Simulation summary

- MoB (I41/amd): DFT-HSE06 mean atomic volume 10.1 Å3/atom; vs expt.: volume = 10.23 Å³/atom (diffraction)
- hexagonal W<sub>2</sub>Ti (No. 194): DFT-HSE06 mean atomic volume 17.1 Å3/atom